Computed values

brucite-type H2NiO2, N_O defect, doped with 16.7% nitrogen and biaxially strained by +0.75% in the (0001) plane; rev-vdW-DF2; cell parameter a: 3.166 Å; unit-cell edge length c: 4.455 Å; mean nearest-neighbor distance dNN of the dopant site: 1.033 Å; ΔV_atom/V_atom: 0.875 %
Pb3Cd2Te5 [C2/m]; DFT-PBEsol; cell parameter a: 14.60 Å; cell length b: 4.430 Å; unit-cell edge length c: 10.78 Å; ρ: 8.077 g/cm³; average nearest-neighbor distance: 3.062 Å; β (conventional cell): 118.9 deg
C1 N1 Nb1 Ta1 [R3m, No. 160]; DFT-PBE; cell parameter a: 3.152 Å; unit-cell edge length c: 15.52 Å
Mg3As2 (magnesium arsenide) [Pn-3m, No. 224]; DFT-r2SCAN; cell parameter a: 6.163 Å; ρ: 3.160 g/cm³; average nearest-neighbor distance: 2.669 Å; average distance from As to its 6 nearest neighbors: 2.669 Å [observed: a = 6.1 Å (diffraction); Mg3As2 (phase not stated): density = 3.15 g/cm³ (298 K)]